Computed values

Task: estimate the mBJ result for Ag3C6CdKN6 (#149) (+1% (0001) biaxial strain).
Answer: direction-averaged hole mass m_h (harmonic mean) 1.353 m₀

Q: What does rVV10 give for CH7N7O4 (#7) (+2.4% (001) biaxial strain) (remark: doubtful)?
A: The CBM effective mass is 7.68 m₀.

Task: estimate the PET-OMAD-S (machine-learned potential) result for GeLi2Se4Zn (#31).
Answer: G_H 14.29 GPa, VRH Young's modulus 37.96 GPa, ν_VRH 0.328, aggregate compressional wave velocity V_P 3.625 km/s, polycrystalline transverse sound velocity 1.835 km/s and Θ_D (elastic) 215.8 K

Q: What does PBEsol give for CoRuTa2 (#123)?
A: The V/N is 15 Å^3/atom.

Q: What does HSE06+D3 give for C2N4O4S3 (#15) (-3% (001) biaxial strain)?
A: The calculated smallest direct gap is 2.701 eV, the elastic strain energy is 2.754 meV atom⁻¹ and the average in-plane normal stress (+ tensile, − compressive) is -0.769 GPa.

Task: estimate the PBEsol result for MgZn2Se3 (I-4m2).
Answer: C13 49.06 GPa, C33 79.04 GPa, C44 30.33 GPa, ν_VRH 0.329, aggregate compressional wave velocity V_P 4.398 km/s and polycrystalline transverse sound velocity 2.222 km/s

Q: What does PBEsol give for Ag2Cu7Sn3 (#156)?
A: The V/N is 15 Å^3/atom.

Task: estimate the PBEsol result for valentinite (antimony(III) oxide) (-0.75% [001] uniaxial strain) (remark: without LO-TO splitting).
Answer: maximum zone-center phonon frequency (no LO-TO splitting) 658 cm⁻¹
As measured, unstrained Sb2O3 (Pccn) has a highest zone-centre phonon of 683.3 cm⁻¹ (powder, Raman).

Task: estimate the PBEsol result for AlGaIn2O6 (#8).
Answer: CBM effective mass 0.23 m₀

Q: What does GFN1-xTB (tight binding) give for Pt2S6SeTeW2 (#8)?
A: The lowest optical-branch frequency at the BZ center (negative for an imaginary mode) is 38.56 cm⁻¹.

Q: What does PBEsol give for Pt8Cu3AgGa4 (Immm) (at 5 GPa)?
A: The V/N is 14 Å^3/atom.

Task: estimate the rVV10 result for C7H4Cl2O (#4).
Answer: B_0 14 GPa

Q: What does LDA+SOC give for BiCo3 (#139)?
A: The electronic DOS in a window of about ±0.2 eV centered on the Fermi energy is 1.384 states/eV per atom, the max. atomic spin moment m_s is 1.274 μ_B and the largest single-atom μ_orb (magnitude) is 0.127 μ_B.

Q: What does r2SCAN give for Al5Fe (#189) (alternating spin-up and spin-down (0001) planes)?
A: The V/N is 14 Å^3/atom.

Q: What does HSE06 give for F8InNa5 (#166) (initial symmetry R-3m)?
A: The 589 nm reflectivity is 1.551 %, the n at 589 nm is 1.285, the k (589 nm) is 0.000, the n at 193 nm is 1.369 and the k (193 nm) is 0.000.

Q: What does r2SCAN give for CoCu5In4 (#156) (lattice parameters set to CoAg4Cu5 values)?
A: The 589 nm reflectivity is 79.83 %, the n at 589 nm is 1.720, the k (589 nm) is 5.168, the n at 193 nm is 0.751 and the k (193 nm) is 2.104.